GaAl3O6 (space group Cm), temperature: 300, grain: 20 by Boltzmann equation in r²SCAN -> average lattice thermal conductivity at 300 K from the Boltzmann transport equation with r2SCAN 25.74 W/m·K, lowest principal lattice thermal conductivity at 300 K from the phonon Boltzmann equation with r2SCAN force constants 18.46 W/m·K, anisotropy factor κ_lat(max)/κ_lat(min) at T = 300 K from the BTE with the r2SCAN meta-GGA 1.92, average phonon linewidth-to-frequency ratio at 300 K from the Boltzmann transport equation with r2SCAN 0.84 %, fractional contribution of intermode tunnelling to κph at T = 300 K from the phonon Boltzmann equation in r2SCAN 1.27 %, r²SCAN κl,avg at T = 300 K and grain size d = 20 nm 8.4 W/m·K
VSbO3 (space group Pnma) by r²SCAN+U, with HSE06's ε∞ -> maximum zone-center phonon frequency with LO-TO splitting 687 cm⁻¹, greatest of the three principal refractive indices 2.56
V6Ti4TlCsO24 (space group R-3), temperature: 300 by r²SCAN+U -> lattice thermal conductivity along the most conductive direction at 300 K (BTE, r2SCAN+U) 1.30 W/m·K, directionally averaged isotopically pure lattice thermal conductivity κ_lat at 300 K from the Boltzmann transport equation with r²SCAN+U 1.26 W/m·K, four-phonon scattering fraction for heat-carrying modes at 300 K from the Boltzmann transport equation with r2SCAN+U 23.4 %, r2SCAN+U BTE phonon MFP at 50% thermal conductivity accumulation at 300 K 1.0 nm, κL along a at 300 K (BTE, r2SCAN+U) 1.23 W/m·K, lattice thermal conductivity along the b axis at 300 K (BTE, r2SCAN+U) 1.23 W/m·K
AcPtSb (space group P63/mmc), (11-24) surface by r2SCAN -> surface energy σ 0.84 J/m2
corundum-type vanadium sesquioxide, element: V by PBEsol+U+V (U and V by linear response) -> maximum local magnetic moment (PBEsol+U+V) 1.50 μB
titanium dioxide-II (space group Pbcn) by r2SCAN -> computed VBM–CBM gap 3.05 eV; vs measured: TiO2 (Pbcn): optical gap 3.18 eV (nanostructure, roughly, taken as an indirect gap, at an unstated temperature, by EELS and diffuse reflectance, on a nanocrystalline powder)
HfB12 (hafnium dodecaboride) (space group Fm-3m) by r2SCAN -> V/N 7.7 Å³ per atom
SnGeSi2 (space group I212121) by r2SCAN -> shear modulus G 51 GPa, E 125 GPa
PbAg4Li2Br8 (space group C2/m) by HSE06 -> computed Eg^dir 2.52 eV
Mg3Ca2Li (space group R-3m) by r2SCAN -> r2SCAN square-wire resistivity ρ (w = 8 nm, T = 300 K, any SOC correction included) 19.9 micro-ohm cm, τ_Drude (300 K, r2SCAN, SOC-corrected where applicable) 19.5 fs, ρph(77 K) from Ziman's formula (r2SCAN, with any SOC correction) 1.30 micro-ohm cm, ωp (r2SCAN + SOC correction, if any) 5.19 eV, r2SCAN phonon-limited temperature coefficient of resistivity α at 300 K with any correction for spin-orbit coupling 0.370 % per K, resistivity anisotropy ρ_max/ρ_min (r2SCAN, with any spin-orbit correction) 1.54
Cr2GaTe4 (111) surface (space group Fd-3m) by r2SCAN (remark: perhaps lowered by a distortion) -> surface energy σ 0.41 J/m2
ZnGeSe3 (space group C222) by r²SCAN+rVV10 -> mass per unit volume 5.11 g/cm³, energy relative to competing phases 20 meV/atom, cohesive energy 3.26 eV per atom
Bi3SnLi (space group P21/m) by r²SCAN+rVV10 -> E_f -0.11 eV per atom
AlYC (space group Cmcm) by vdW-DF-cx -> E_f -0.51 eV per atom
HfW2O8 (hafnium tungstate) (space group P213) by r2SCAN -> magnetization M 0.00 μB/atom
ZnNi2SeO6 (space group R-3) by r²SCAN+U -> incompressibility 139 GPa